HfSSe, two-dimensional (2D) nanosheet, both in-plane lattice constants changed by +1.6% / PW91 (remark: without LO-TO splitting) / ω_max(Γ) 291 1/cm
antimony telluride (Sb2Te3), two-dimensional (2D) nanosheet, uniaxially strained by +1.6% along a shortest lattice vector / GGA-PBE (remark: without LO-TO splitting) / ω_max(Γ) 167 1/cm
ZnMgO2 (P-3m1), uniaxially strained by -1.2% along [11-20] / PET-MAD-S 1.6 (machine-learned potential) (remark: without LO-TO splitting) / ω_max(Γ) 675 1/cm
Bi2AlGa (P-4m2), uniaxially strained by +1% along [001] / GGA-PBE (remark: doubtful; without LO-TO splitting) / ω_max(Γ) 266 1/cm
L10 PdPt, -1.5% isotropic strain within the (001) plane / vdW-DF-C09 (remark: without LO-TO splitting) / ω_max(Γ) 210 1/cm
Hf2SnO6 (P-3m1) / PET-MAD-S 1.6+D3(BJ) (machine-learned potential) (remark: without LO-TO splitting) / ω_max(Γ) 598 1/cm
SiGe7 (Amm2), +1% uniaxial strain along [010] / GFN1-xTB (tight binding) (remark: without LO-TO splitting) / ω_max(Γ) 309 1/cm
zinc-blende gallium arsenide / TPSS (remark: without LO-TO splitting) / ω_max(Γ) 254 1/cm [experimental value: highest zone-centre phonon 268.2 cm⁻¹ (far-infrared ellipsometry)]